Task: estimate the PBEsol result for RaCu2Cl6 [Immm] (remark: without LO-TO splitting).
Answer: highest-frequency Γ mode without LO–TO splitting 370 cm⁻¹

Task: estimate the LDA result for rhombohedral Cl3 Na1 Zn1 [R-3].
Answer: lowest ω$_{opt}$(Γ) (< 0 if imaginary) 75.20 cm⁻¹

Q: What does PET-OMat-S (machine-learned potential) give for HfZrMoN3 [P63mc]?
A: The B$_0$ is 260 GPa.

Q: What does HSE06 give for rhombohedral In1 S2 Tl1 [R3m]?
A: The calculated minimum direct band gap is 1.980 eV.
In the lab, In1 S2 Tl1 (layered, C2/c) shows a smallest direct gap of 2.58 eV (10 K, absorption and reflection spectroscopy).

Q: What does r2SCAN give for tetragonal Ac2 Ca1 O4 [I4/mmm]?
A: The lowest ω$_{opt}$(Γ) (< 0 if imaginary) is -115.6 cm⁻¹.

Q: What does r2SCAN give for monoclinic Ga1 In3 S3 Te1 [Pm]?
A: The calculated band gap is 1.4 eV.

Task: estimate the HSE06 result for double perovskite Ba$_2$InTaO$_6$.
Answer: calculated minimum direct band gap 5.898 eV

Q: What does rev-vdW-DF2 give for Ag2NiO2 [R-3m]?
A: The calculated band gap is 0.0 eV.
As measured, Ag2NiO2 (C2/m) has a band gap of 0 eV (a metal, no gap).

Q: What does LDA give for B1 TiC (+1% uniaxial deformation along [111]) (remark: without LO-TO splitting)?
A: The highest-frequency Γ mode without LO–TO splitting is 558 cm⁻¹.

Task: estimate the r2SCAN result for trigonal As1 In2 P1 [P3m1].
Answer: lowest ω$_{opt}$(Γ) (< 0 if imaginary) 30.44 cm⁻¹

Q: What does PBEsol give for Mg2Pb3S3Se2 [R-3m] (+2% biaxial strain in the (10-10) plane)?
A: The lowest ω$_{opt}$(Γ) (< 0 if imaginary) is 32.74 cm⁻¹.

Task: estimate the HSE06 result for CaF2 [Fm-3m].
Answer: calculated minimum direct band gap 9.719 eV
Experimentally, CaF2 (Fm-3m) has a smallest direct gap of 12.1 eV (far-UV reflectance).

Task: estimate the PBEsol result for tetragonal Cu1 Ir2 Mo1 [P4/mmm].
Answer: electrical resistivity at 300 K 14 uOhm cm

Q: What does B3LYP give for Al2PBi [I-42d]?
A: The calculated band gap is 2.1 eV.

Task: estimate the PBEsol result for tetragonal Mg1 P2 [I4$_1$22].
Answer: formation energy per atom -0.4 eV/atom

Q: What does HSE06 give for alpha-Si$_3$N$_4$?
A: The calculated minimum direct band gap is 6.203 eV.
Experimentally, it has an optical gap of 5.6 eV (powder, diffuse reflectance edge).

Q: What does PET-OMAD-S (machine-learned potential) give for tetragonal Bi1 O1 Se1 [I4/mmm]?
A: The B$_0$ is 73 GPa.

Q: What does r2SCAN give for orthorhombic Cu1 Hf1 Ir1 [Cmcm] (biaxially strained by -2.25% in the (010) plane)?
A: The lowest ω$_{opt}$(Γ) (< 0 if imaginary) is 85.72 cm⁻¹.

Task: estimate the optB88-vdW result for tetragonal Ge2 Hf2 Ni1 Pt1 [P-4m2].
Answer: formation energy per atom -0.8 eV/atom

Q: What does HSE06 give for trigonal Li3 O1 [P-31m]?
A: The volume is 15 A^3/atom.

Q: What does HSE06 give for orthorhombic Br4 Fr1 Rb3 [Cmmm] (remark: without LO-TO splitting)?
A: The highest-frequency Γ mode without LO–TO splitting is 90 cm⁻¹.

Q: What does HSE06 give for tetragonal Ge1 V1 Zr1 [P4/nmm]?
A: The B$_0$ is 164 GPa.

Q: What does HSE06 give for trigonal C2 Mo3 N3 Ta2 [P3m1]?
A: The density of states within about 0.2 eV of the Fermi energy is 0.161 states/eV per atom.

Task: estimate the SOGGA result for orthorhombic Si1 Ti1 [Cmcm].
Answer: formation energy per atom -0.9 eV/atom
Measurements on Si1 Ti1 (Pnma) find a formation enthalpy of -164.6 kJ/mol (298 K).